First-principles data

Q: What does PBE give for sphalerite-type CdSe?
A: The mean atomic volume is 30 Å³/atom.
Experiment gives CdSe (P63mc) a volume of 28.05 Å³/atom (diffraction).

Task: estimate the WC result for Cd4S3Te (space group Pmm2).
Answer: mean atomic volume 27 Å³/atom